{"compound": "tetragonal Hf1 O4 Zr1", "space_group": "#115", "method": "PBEsol+U", "remark": "doubtful", "reciprocal of the direction-averaged inverse hole effective mass [m0]": 1.186}
{"compound": "SnZnO2", "space_group": "Pmma", "method": "r²SCAN+rVV10", "remark": "doubtful: it includes the strain energy of another functional's geometry", "formation enthalpy [eV per atom]": -1.25}
{"compound": "alpha-quartz SiO2", "system": "-3% biaxial strain in the (0001) plane", "method": "GGA-PBEsol", "atomic volume [Å³ per atom]": 12.2, "measured": "unstrained SiO2 (P3221): volume = 12.56 Å³/atom (diffraction)"}
{"compound": "tetragonal Ca1 Mn1 Pb1", "space_group": "#129", "method": "LAK", "remark": "not the ground state", "net magnetic moment μ [μB/atom]": 1.50}
{"compound": "rhombohedral Ba1 Mn4 O8", "space_group": "#166", "method": "SevenNet-l3i5 (machine-learned potential)", "remark": "without LO-TO splitting", "highest optical phonon frequency at Γ [cm⁻¹]": 558}
{"compound": "cubic CdSe", "space_group": "#216", "system": "+0.5% uniaxial strain along [110]", "method": "bond-order (force field)", "strain energy [meV/atom]": 0.124, "applied uniaxial stress (σ > 0 for tension) [GPa]": 0.253}
{"compound": "rhombohedral Hf1 Li8 O6", "space_group": "#148", "system": "+1.2% biaxial strain in the (0001) plane", "method": "GGA-PBEsol", "lattice constant a [angstrom]": 5.506, "c-axis length [angstrom]": 15.22, "calculated density [g/cm^3]": 4.112, "average nearest-neighbour interatomic distance [angstrom]": 1.942, "minimum distance from Li to its nearest neighbors [angstrom]": 1.897, "longest center-to-vertex distance in the Li coordination polyhedron [angstrom]": 2.621}
{"compound": "InBPAs", "space_group": "Pmm2", "method": "GGA-PBE", "lowest zone-centre optic mode frequency (negative when imaginary) [cm⁻¹]": 70.61}
{"compound": "Al4PSb3", "space_group": "Pmm2", "method": "PET-OMAD-S (machine-learned potential)", "formation enthalpy [eV per atom]": -0.20}
{"compound": "tetragonal Ca1 Ge1 Li2 O4", "space_group": "#121", "system": "-0.5% biaxial strain in the (001) plane", "method": "SevenNet-l3i5 (machine-learned potential)", "strain energy [meV/atom]": 0.231, "⟨σ_∥⟩ (tension positive) [GPa]": -0.655}
{"compound": "orthorhombic Ge4 Sc1 V1", "space_group": "#22", "system": "+0.5% biaxial strain in the (010) plane", "method": "PET-OMat-S (machine-learned potential)", "atomic volume [Å³ per atom]": 16.8}
{"compound": "tetragonal Ba1 Nb2 O6 Pb1", "space_group": "#123", "method": "GGA-PBEsol", "remark": "without LO-TO splitting", "highest optical phonon frequency at Γ [cm⁻¹]": 581}
{"compound": "ZrS2", "space_group": "P-3m1", "method": "HSE06@PBE", "calculated direct gap E_g,dir [eV]": 2.560}
{"compound": "Si2CGe", "space_group": "P3m1", "system": "+1% biaxial strain in the (0001) plane", "method": "GGA-PBEsol", "strain along the (0001) plane normal [%]": -0.399}
{"compound": "GeSiO4", "space_group": "C2", "method": "HSE06@PBE", "calculated band gap [eV]": 6.08}
{"compound": "trigonal C2 Si1", "space_group": "#164", "system": "+1% biaxial strain in the (0001) plane", "method": "non-SCC DFTB (tight binding)", "remark": "without LO-TO splitting", "highest optical phonon frequency at Γ [cm⁻¹]": 1157}
{"compound": "trigonal N3 Ru2 Zr1", "space_group": "#164", "method": "MACE-MPA-0 (machine-learned potential)", "lowest zone-centre optic mode frequency (negative when imaginary) [cm⁻¹]": -314.1}
{"compound": "tetragonal F2 Hf1 N2 Sn1", "space_group": "#115", "method": "TPSS", "atomic volume [Å³ per atom]": 11.9}
{"compound": "trigonal C3 Nb1 Ta1 Ti1", "space_group": "#164", "system": "P-3m1 order with 33% unlike pairs", "method": "SCAN", "DOS near E_F (about ±0.4 eV) [states/eV per atom]": 0.298}
{"compound": "tetragonal O4 Pb3 Zn1", "space_group": "#99", "method": "r²SCAN+rVV10", "atomic volume [Å³ per atom]": 17.9}
{"compound": "SrAl2Si2", "space_group": "P-3m1", "system": "at 1 GPa", "method": "AM05", "DOS near E_F (about ±0.2 eV) [states/eV per atom]": 0.148}
{"compound": "cubic O6 Pb2 Re1 Ti1", "space_group": "#225", "method": "GGA-PBEsol", "formation enthalpy [eV per atom]": -1.83}
{"compound": "monoclinic Nb2 O8 Ti1 W1", "space_group": "#8", "system": "+1.5% uniaxial strain along [001], other dimensions held", "method": "GGA-PBEsol", "remark": "doubtful", "strain energy [meV/atom]": 2.438}
{"compound": "Sc4IrPtGa2", "space_group": "R-3m", "system": "+1.6% biaxial strain in the (0001) plane", "method": "GGA-PBEsol", "DOS near E_F (about ±0.2 eV) [states/eV per atom]": 0.497, "strain energy [meV/atom]": 5.672, "⟨σ_∥⟩ (tension positive) [GPa]": 3.440}